Computed values

1. face-centered cubic cobalt, +1% [111] uniaxial strain: PBE volume 11.0 Å³/atom; vs expt.: unstrained Co (Fm-3m): volume 11.13 Å³/atom (diffraction)